Simulation summary

Crystal, Space group, Case, Functional, Remark, Result, measured
Pd2InSb, Pmn21, "(100) surface, 5.9 Å film", PBEsol, -, surface energy per unit area 1.15 J/m2, -
NaTlGeF6, F-43m, "(110) surface, 11.7 Å film", PBEsol, -, surface energy per unit area 0.23 J/m2, -
Zn3S2Se (11-20) surface, "R3m, rhombohedral", thickness t = 7.7 Å, PBEsol, -, mean distance to the closest neighbouring atom 2.290 angstrom; slab thickness between the outermost nuclei 6.376 angstrom; shortest interatomic contact 2.242 angstrom, -
ordered AlS0.5Se0.5, -, 2D form, PBE+D3(BJ), doubtful, IP 6.08 eV, -
Ge2Sc2Se5, P-3m1, -, HSE06, -, calculated band gap 1.20 eV, -
Fe2CoNi intermetallic, "Imm2, orthorhombic", "(100) slab, thickness t = 4.9 Å", PET-OMat-S (machine-learned potential), -, surface energy per unit area 2.31 J/m2, -
ordered Ga0.25Al0.75N (010) surface, "Cm, monoclinic", thickness t = 4.7 Å, PBE, -, IP 5.38 eV, -
CdZn3O4, P3m1, "neutral O vacancy (site 3 of 8), 48-atom cell", HSE03, -, calculated largest gap near E_F 0.846 eV; calculated occupied-unoccupied gap 0.846 eV, "CdZn3O4 (alloy, P63mc): band gap 2.46 eV (film, near-band-edge luminescence)"